Ir5CoSi2Ge (Pm) by GGA-PBE (remark: doubtful: it includes the strain energy of another functional's geometry) -> formation energy per atom -0.22 eV/atom
Ru₃NiSi₈ (Pm3̄m) by MACE-MPA-0 (machine-learned potential) -> formation energy per atom -0.32 eV/atom
Ge₅SnN₈ (Pm) by GGA-PBE -> formation energy per atom 0.05 eV/atom
SnCuO₂ (I4mm) by PBE+D3(BJ) -> formation energy per atom -0.88 eV/atom
BiInAg (Imm2) by SCAN (remark: doubtful: it includes the strain energy of another functional's geometry) -> formation energy per atom 0.16 eV/atom
1T-TaS₂ (P3̄m1) by LDA (remark: doubtful: it includes the strain energy of another functional's geometry) -> formation energy per atom -1.22 eV/atom; vs measured: TaS2 (P63/mmc): formation enthalpy -354 kJ/mol, or -1.223 eV/atom (powder, Kubaschewski's thermochemical tables)
Rb2Ca2AsSb (P4mm) by GGA-PBEsol -> formation energy per atom -0.82 eV/atom
PtPdTe4 (P2/m) by PET-MAD-S 1.6 (machine-learned potential) -> formation energy per atom -0.40 eV/atom
Ge₃Si₃N₈ (C2) by PET-OMat-S (machine-learned potential) -> formation energy per atom -0.56 eV/atom
Sn₂GeSi (P4̄m2) by PBE+D3(BJ) -> formation energy per atom 0.12 eV/atom
Sn₅CdS₆ (Pm) by LDA (remark: doubtful: it includes the strain energy of another functional's geometry) -> formation energy per atom -0.58 eV/atom
RbK5Cl6 (C2/m) by GGA-PBEsol -> formation energy per atom -2.00 eV/atom
ZnAu₃ (R3̄m) by PET-OMat-S (machine-learned potential) -> formation energy per atom -0.10 eV/atom
Nb₄TaN₅ (P6̄m2) by revTPSS (remark: doubtful: it includes the strain energy of another functional's geometry) -> formation energy per atom -1.23 eV/atom
Ge₂Sb₂SeTe₄ (Cm) by LDA -> formation energy per atom -0.05 eV/atom
Pt₂CoFe (R3m) by GGA-PBEsol -> formation energy per atom -0.01 eV/atom
Al₂B₃As₅ (R3m) by r²SCAN -> formation energy per atom -0.10 eV/atom
schafarzikite-type CoSb₂O₄ by LDA (remark: doubtful: it includes the strain energy of another functional's geometry) -> formation energy per atom -1.26 eV/atom
NaCaCrF6 (P-31c) by PBE+U -> formation energy per atom -3.48 eV/atom
HgPb₂S₃ (Immm) by GGA-PBE -> formation energy per atom -0.36 eV/atom
GaInNSb (P3m1) by PET-OMat-S (machine-learned potential) -> formation energy per atom 0.12 eV/atom
TiPt7Si8 (Pm) by GGA-PBEsol -> formation energy per atom -0.72 eV/atom
In2GaAlO6 (Cm) by SevenNet-l3i5 (machine-learned potential) -> formation energy per atom -1.87 eV/atom
SnNbS₄ (P2/m) by rVV10 (remark: doubtful: it includes the strain energy of another functional's geometry) -> formation energy per atom -0.73 eV/atom